formula  space group  experiment  theory  result
Zn3AsSb  Pm-3m  -  PBEsol  D_calc 5.983 g/cm3; mean distance to the closest neighbouring atom 2.587 angstrom; unit-cell edge length a 4.777 angstrom; average distance from the Zn site to its 2 nearest neighbors 2.389 angstrom
vanadium selenide V2Se5  Cmmm  -  PBEsol  D_calc 4.750 g/cm3; mean distance to the closest neighbouring atom 2.366 angstrom; unit-cell edge length a 4.824 angstrom; lattice parameter b 15.29 angstrom; c-axis length 4.708 angstrom; minimum nearest-neighbour distance for V 2.306 angstrom
WGeSi  Pmc2_1  -  PBEsol  D_calc 10.64 g/cm3; mean distance to the closest neighbouring atom 2.524 angstrom; unit-cell edge length a 3.385 angstrom; lattice parameter b 8.437 angstrom; c-axis length 6.217 angstrom; average distance from the W site to its 9 nearest neighbors 2.625 angstrom
GaFeO3  Pm-3m  GaFeO3 (Pna21): density = 5330 kg/m³  PBEsol  D_calc 5.801 g/cm3; mean distance to the closest neighbouring atom 1.990 angstrom; unit-cell edge length a 3.676 angstrom; average distance from the Ga site to its 12 nearest neighbors 2.600 angstrom
MnZnHf2O6  R3  -  PBE  D_calc 7.867 g/cm3; mean distance to the closest neighbouring atom 2.055 angstrom; unit-cell edge length a 5.405 angstrom; c-axis length 14.35 angstrom; average distance from the Hf site to its 6 nearest neighbors 2.102 angstrom
calcium zinc oxide Ca3ZnO4  Pmm2  -  PBEsol  D_calc 3.473 g/cm3; mean distance to the closest neighbouring atom 2.158 angstrom; unit-cell edge length a 3.813 angstrom; lattice parameter b 4.684 angstrom; c-axis length 6.682 angstrom; average distance from the Ca site to its 5 nearest neighbors 2.288 angstrom
B2 ZrRu  Pm-3m  a = 3.253 Å (diffraction)  PBEsol  D_calc 9.456 g/cm3; mean distance to the closest neighbouring atom 2.799 angstrom; unit-cell edge length a 3.232 angstrom; average distance from the Zr site to its 8 nearest neighbors 2.799 angstrom
Nb2O5  P21/m  Nb2O5 (phase not stated): density = 4.55 g/cm³  PBE+D3(BJ)  D_calc 4.923 g/cm3; mean distance to the closest neighbouring atom 1.844 angstrom; unit-cell edge length a 6.687 angstrom; lattice parameter b 3.806 angstrom; c-axis length 7.046 angstrom; β (conventional cell) 90.04 °
TiN (titanium nitride)  I4/mmm  TiN (face-centred cubic, Fm-3m): density = 5.4 g/cm³ (298 K)  PBE+D3(BJ)  D_calc 4.634 g/cm3; mean distance to the closest neighbouring atom 2.053 angstrom; unit-cell edge length a 2.903 angstrom; c-axis length 10.52 angstrom; average distance from the Ti site to its 4 nearest neighbors 2.053 angstrom
ZrVSiGe  Pmm2  -  PBEsol  D_calc 6.304 g/cm3; mean distance to the closest neighbouring atom 2.561 angstrom; unit-cell edge length a 3.615 angstrom; lattice parameter b 7.318 angstrom; c-axis length 4.837 angstrom; average distance from the V site to its 10 nearest neighbors 2.729 angstrom
Ag-Cu-Al compound AgCuAl4  Cmmm  -  PBEsol  D_calc 4.444 g/cm3; mean distance to the closest neighbouring atom 2.531 angstrom; unit-cell edge length a 6.078 angstrom; lattice parameter b 8.338 angstrom; c-axis length 4.119 angstrom; average distance from the Ag site to its 10 nearest neighbors 2.696 angstrom
hafnium vanadium oxide HfVO4  R-3m  -  PBEsol  D_calc 8.447 g/cm3; mean distance to the closest neighbouring atom 2.060 angstrom; unit-cell edge length a 3.465 angstrom; c-axis length 16.64 angstrom; average distance from the V site to its 8 nearest neighbors 2.068 angstrom